Simulation summary

## BaAgZn6 (space group P4/mmm)
DFT (PBEsol) results
unit-cell edge length a: 4.483 Å

## La6As2SbBi3 (space group C2/m), (010) in-plane biaxial strain of -2%
r2SCAN meta-GGA results
unit-cell edge length a: 19.60 Å
b-axis lattice constant: 4.645 Å
lattice constant c: 9.011 Å
crystal density: 7.210 g/cc
average distance from each atom to its closest neighbor: 3.133 Å
minimum distance from Bi to its nearest neighbors: 3.208 Å

## La2CuO4 (space group Cmce), (001) in-plane biaxial strain of -1%
r2SCAN meta-GGA results
unit-cell edge length a: 5.258 Å
b-axis lattice constant: 12.99 Å
lattice constant c: 5.539 Å
crystal density: 7.115 g/cc
average distance from each atom to its closest neighbor: 2.143 Å
minimum distance from O to its nearest neighbors: 1.914 Å
measured: La2CuO4 (Cmce): a = 3.8 Å (on the paper's own axes); unstrained La2CuO4 (Cmce): density = 7.03 g/cm³ (single crystal, annealed in N2)

## Mg4CuGa (space group I422)
r2SCAN meta-GGA results
unit-cell edge length a: 6.581 Å
lattice constant c: 5.208 Å
crystal density: 3.394 g/cc
average distance from each atom to its closest neighbor: 2.724 Å
minimum distance from Cu to its nearest neighbors: 2.604 Å
distance from copper to the furthest atom in its first coordination sphere: 2.785 Å

## ZrSHCl (space group R3m)
r2SCAN+D3(BJ) results
unit-cell edge length a: 3.497 Å
lattice constant c: 19.17 Å
crystal density: 3.920 g/cc
average distance from each atom to its closest neighbor: 2.311 Å

## RbKCu4Cl4I2 (space group Pm), (100) in-plane biaxial strain of +4.5%
HSE06 hybrid DFT results
unit-cell edge length a: 7.054 Å
b-axis lattice constant: 5.699 Å
lattice constant c: 9.443 Å
crystal density: 3.687 g/cc
average distance from each atom to its closest neighbor: 2.564 Å
minimum distance from Cu to its nearest neighbors: 2.381 Å

## TiV5Cr2 (space group I4/mmm)
r2SCAN meta-GGA results
unit-cell edge length a: 5.934 Å
lattice constant c: 5.945 Å
crystal density: 6.449 g/cc
average distance from each atom to its closest neighbor: 2.571 Å

## SO2 (space group Aea2)
HSE06+D3 results
unit-cell edge length a: 6.099 Å
b-axis lattice constant: 5.954 Å
lattice constant c: 6.276 Å
crystal density: 1.867 g/cc
average distance from each atom to its closest neighbor: 1.423 Å
minimum distance from S to its nearest neighbors: 1.423 Å
measured: a = 6.07, b = 5.94, c = 6.14 Å (143 K, diffraction, on the paper's own axes); SO2 (phase not stated): density = 1.928 g/cm³ (82 K)

## KBe3MnF9 (space group P-6c2)
PBE+U results
unit-cell edge length a: 6.761 Å
lattice constant c: 9.936 Å
measured: a = 6.661, c = 9.761 Å (benitoite type, X-ray powder diffraction)

## Cu2ZnSnS3Se (space group Cc)
r2SCAN meta-GGA results
unit-cell edge length a: 10.93 Å
b-axis lattice constant: 7.810 Å
lattice constant c: 7.783 Å
crystal density: 4.862 g/cc
average distance from each atom to its closest neighbor: 2.318 Å
angle β between the conventional lattice vectors a and c: 90.09 °

## wolframite InTaO4 (space group P2/c), -1% biaxial strain in the (001) plane
HSE06 hybrid DFT results
unit-cell edge length a: 4.791 Å
b-axis lattice constant: 5.746 Å
lattice constant c: 5.214 Å
crystal density: 8.326 g/cc
average distance from each atom to its closest neighbor: 1.958 Å
minimum distance from O to its nearest neighbors: 1.885 Å
measured: InTaO4 (P2/c): a = 4.829, b = 5.779, c = 5.159 Å (powder XRD, on the paper's own axes)

## C3H9Br2IS (space group C2/c)
DFT (PBEsol) results
unit-cell edge length a: 14.86 Å
b-axis lattice constant: 9.826 Å
lattice constant c: 14.85 Å
crystal density: 2.462 g/cc
average distance from each atom to its closest neighbor: 1.444 Å
angle β between the conventional lattice vectors a and c: 115.0 °
measured: a = 15.057, b = 9.757, c = 14.982 Å (single crystal, 293 K, single-crystal X-ray diffraction, on the paper's own axes)

## Pt3Pd2In (space group Fddd), -2% biaxial strain in the (001) plane
r2SCAN meta-GGA results
unit-cell edge length a: 5.573 Å
b-axis lattice constant: 7.736 Å
lattice constant c: 17.34 Å
crystal density: 16.22 g/cc
average distance from each atom to its closest neighbor: 2.756 Å
minimum distance from Pt to its nearest neighbors: 2.738 Å

## CmO2 (space group Fm-3m), -1% biaxial strain in the (111) plane
DFT (PBEsol) results
unit-cell edge length a: 5.340 Å
crystal density: 12.18 g/cc
average distance from each atom to its closest neighbor: 2.302 Å
d_min(Cm–1NN): 2.302 Å
maximum first-shell bond distance around curium: 2.341 Å
out-of-plane strain ε_⊥ for the (111) orientation: 1.278 %

## Y7Ir2Te2 (space group Imm2), (010) in-plane biaxial strain of +1.5%
r2SCAN meta-GGA results
unit-cell edge length a: 4.026 Å
b-axis lattice constant: 15.53 Å
lattice constant c: 9.670 Å
crystal density: 6.932 g/cc
average distance from each atom to its closest neighbor: 2.964 Å
minimum distance from Ir to its nearest neighbors: 2.872 Å

## Pb4SnSe4Te (space group R3m)
DFT (PBEsol) results
unit-cell edge length a: 4.341 Å
lattice constant c: 53.14 Å
crystal density: 7.992 g/cc
average distance from each atom to its closest neighbor: 3.039 Å